Simulation summary

InAl5As6 (P3m1, trigonal) / PET-OMat-S (machine-learned potential) / isotropic average of the lattice thermal conductivity tensor at 300 K: 23.34 W/m-K / lattice thermal conductivity perpendicular to the c axis at 300 K: 28.74 W/m-K / lattice thermal conductivity parallel to c (300 K): 12.54 W/m-K / Tr(κ_L)/3 at 300 K with zero isotopic mass variance: 23.35 W/m-K
ordered Hg0.25Zn0.75S (Amm2, orthorhombic) / PET-OMAD-S (machine-learned potential) / isotropic average of the lattice thermal conductivity tensor at 300 K: 3.893 W/m-K / Tr(κ_L)/3 at 300 K with zero isotopic mass variance: 4.030 W/m-K
SnSi5C6 (P3m1, trigonal), (0001) in-plane biaxial strain of -0.8% / PET-OMat-S+D3(BJ) (machine-learned potential) / isotropic average of the lattice thermal conductivity tensor at 300 K: 151.1 W/m-K / lattice thermal conductivity perpendicular to the c axis at 300 K: 194.8 W/m-K / lattice thermal conductivity parallel to c (300 K): 63.62 W/m-K / Tr(κ_L)/3 at 300 K with zero isotopic mass variance: 186.8 W/m-K
ordered Cd0.5Zn0.5Te (R3m, rhombohedral) / DFT-r2SCAN (remark: doubtful) / isotropic average of the lattice thermal conductivity tensor at 300 K: 4.433 W/m-K / lattice thermal conductivity parallel to c (300 K): 3.672 W/m-K / Tr(κ_L)/3 at 300 K with zero isotopic mass variance: 4.519 W/m-K [experiment: Cd0.5Zn0.5Te (alloy, F-43m): thermal conductivity = 2.473 W/(m K) (295 K, photopyroelectric diffusivity and effusivity)]
rhombohedral LaAlO3 (R-3c), -0.8% uniaxial strain along [0001] / PET-OMAD-S (machine-learned potential) / isotropic average of the lattice thermal conductivity tensor at 300 K: 7.045 W/m-K / lattice thermal conductivity perpendicular to the c axis at 300 K: 6.377 W/m-K / lattice thermal conductivity parallel to c (300 K): 8.383 W/m-K / Tr(κ_L)/3 at 300 K with zero isotopic mass variance: 7.051 W/m-K [experiment: unstrained LaAlO3 (R-3c): thermal conductivity = 0.32 W/(cm K) (single crystal, substrate at superconducting YBCO bolometer operating temperature), thermal conductivity = 11.5 W/(m K) (295 K, dc heated bar)]
InBN2 (P-4m2, tetragonal), (110) in-plane biaxial strain of +0.75% / PET-MAD-S 1.6 (machine-learned potential) / isotropic average of the lattice thermal conductivity tensor at 300 K: 28.40 W/m-K / lattice thermal conductivity perpendicular to the c axis at 300 K: 29.62 W/m-K / lattice thermal conductivity parallel to c (300 K): 25.96 W/m-K / Tr(κ_L)/3 at 300 K with zero isotopic mass variance: 28.57 W/m-K
NaLiMgTe2 (P3m1, trigonal) / DFT-r2SCAN / isotropic average of the lattice thermal conductivity tensor at 300 K: 2.078 W/m-K / lattice thermal conductivity perpendicular to the c axis at 300 K: 2.598 W/m-K / lattice thermal conductivity parallel to c (300 K): 1.036 W/m-K / Tr(κ_L)/3 at 300 K with zero isotopic mass variance: 2.103 W/m-K
SrMg2As2 (P-3m1, trigonal), +3% strain applied along the [0001] axis / PET-OMAD-S (machine-learned potential) / isotropic average of the lattice thermal conductivity tensor at 300 K: 5.461 W/m-K / lattice thermal conductivity perpendicular to the c axis at 300 K: 5.519 W/m-K / lattice thermal conductivity parallel to c (300 K): 5.346 W/m-K / Tr(κ_L)/3 at 300 K with zero isotopic mass variance: 5.516 W/m-K
ordered LiMg0.75Zn0.25As (P-43m, cubic) / DFT-r2SCAN / isotropic average of the lattice thermal conductivity tensor at 300 K: 5.591 W/m-K / Tr(κ_L)/3 at 300 K with zero isotopic mass variance: 5.736 W/m-K
ordered Hg0.4Zn0.6S0.8Se0.2 (R3m, rhombohedral) / DFT-PBEsol (remark: doubtful) / isotropic average of the lattice thermal conductivity tensor at 300 K: 1.546 W/m-K / lattice thermal conductivity parallel to c (300 K): 0.550 W/m-K / Tr(κ_L)/3 at 300 K with zero isotopic mass variance: 1.577 W/m-K
Ga2AlPAs2 (I-4m2, tetragonal), (001) in-plane biaxial strain of -0.8% / PET-OMAD-S (machine-learned potential) / isotropic average of the lattice thermal conductivity tensor at 300 K: 31.63 W/m-K / lattice thermal conductivity perpendicular to the c axis at 300 K: 34.72 W/m-K / Tr(κ_L)/3 at 300 K with zero isotopic mass variance: 32.27 W/m-K
InGa2P3 (Cmc2_1, orthorhombic) / PET-MAD-S 1.6 (machine-learned potential) / isotropic average of the lattice thermal conductivity tensor at 300 K: 45.96 W/m-K / Tr(κ_L)/3 at 300 K with zero isotopic mass variance: 47.28 W/m-K